{"compound": "tetragonal ordered PdGe0.5Si0.5", "space_group": "P4/mmm", "method": "GGA-PBEsol", "V/N [A^3/atom]": 14.8}
{"compound": "Ba2BiSbO6", "space_group": "R-3", "method": "SevenNet-0 (machine-learned potential)", "V/N [A^3/atom]": 16.3, "expt.": "volume = 15.66 Å³/atom (diffraction)"}
{"compound": "hexagonal Ti2NBr", "space_group": "P-6m2", "method": "GGA-PBEsol", "V/N [A^3/atom]": 13.1}
{"compound": "rhombohedral CoNi4Si10", "space_group": "R-3m", "system": "uniaxial strain ε = -1.5% along [0001]", "method": "GGA-PBE", "V/N [A^3/atom]": 13.2}
{"compound": "GaAl5As6", "space_group": "Pm", "method": "GFN1-xTB (tight binding)", "V/N [A^3/atom]": 22.1}
{"compound": "orthorhombic Tl2Ga2SeTe3", "space_group": "Fmm2", "method": "GGA-PBEsol", "V/N [A^3/atom]": 28.6}
{"compound": "orthorhombic Pt3In3Sn2", "space_group": "Pmm2", "system": "-0.5% (100) biaxial strain", "method": "MACE-MPA-0 (machine-learned potential)", "V/N [A^3/atom]": 22.9}
{"compound": "trigonal TaSiC2", "space_group": "P3m1", "system": "+1.2% (0001) biaxial strain", "method": "GGA-PBEsol", "V/N [A^3/atom]": 12.3}
{"compound": "cubic In", "space_group": "Im-3m", "method": "PBE+SOC", "V/N [A^3/atom]": 27.7, "expt.": "In (I4/mmm): volume = 26.14 Å³/atom (diffraction)"}
{"compound": "thortveitite-type Mg2As2O7", "space_group": "C2/m", "system": "-1% (001) biaxial strain", "method": "GGA-PBEsol", "V/N [A^3/atom]": 11.9, "expt.": "unstrained Mg2As2O7 (C2/m): volume = 11.77 Å³/atom (diffraction)"}
{"compound": "monoclinic ordered ZnTe0.5S0.5", "space_group": "Cm", "method": "LDA", "V/N [A^3/atom]": 22.7}
{"compound": "α-quartz SiO2", "system": "uniaxial strain ε = -2% along [0001]", "method": "GGA-PBE", "V/N [A^3/atom]": 12.4, "expt.": "unstrained SiO2 (P3121): volume = 12.58 Å³/atom (diffraction)"}
{"compound": "cristobalite-type GeO2", "space_group": "P41212", "system": "uniaxial strain ε = -0.5% along [110]", "method": "SevenNet-0 (machine-learned potential)", "V/N [A^3/atom]": 15.7, "expt.": "unstrained GeO2 (P42/mnm): volume = 9.26 Å³/atom (diffraction)"}
{"compound": "cubic PbSrZrSnO6", "space_group": "F-43m", "method": "rVV10", "V/N [A^3/atom]": 14.4}
{"compound": "elpasolite Cs2NaLaCl6", "space_group": "Fm-3m", "method": "RPBE", "V/N [A^3/atom]": 36.3}
{"compound": "hexagonal La2CoNi7Zn2", "space_group": "P-6m2", "system": "+3% (0001) biaxial strain", "method": "PET-OMat-S (machine-learned potential)", "V/N [A^3/atom]": 15.4}
{"compound": "rhombohedral TiHfCN", "space_group": "R3m", "system": "uniaxial strain ε = -1% along [11-20]", "method": "PET-MAD-S 1.6 (machine-learned potential)", "V/N [A^3/atom]": 10.9}
{"compound": "hcp La", "space_group": "P63/mmc", "method": "PET-OMat-S (machine-learned potential)", "V/N [A^3/atom]": 37.6, "expt.": "La (Fm-3m): volume = 37.13 Å³/atom (diffraction)"}
{"compound": "orthorhombic Ta2ReMoS8", "space_group": "Pmm2", "method": "PBE+D3(BJ)", "V/N [A^3/atom]": 17.8}
{"compound": "orthorhombic Mg3Sb2As2P2", "space_group": "Cmm2", "method": "GGA-PBEsol", "V/N [A^3/atom]": 26.5}
{"compound": "tetragonal BaIn2", "space_group": "P4/nmm", "system": "uniaxial strain ε = -4.5% along [110]", "method": "r²SCAN", "V/N [A^3/atom]": 33.6}
{"compound": "monoclinic YSc7N8", "space_group": "P2/m", "system": "-1.5% (001) biaxial strain", "method": "revPBE", "V/N [A^3/atom]": 11.8}
{"compound": "Cs2PdF4", "space_group": "I4/mmm", "method": "GGA-PBEsol", "V/N [A^3/atom]": 19.8}
{"compound": "monoclinic ordered MoS0.25Se1.75", "space_group": "Cm", "system": "at 2 GPa", "method": "vdW-DF", "V/N [A^3/atom]": 21.6}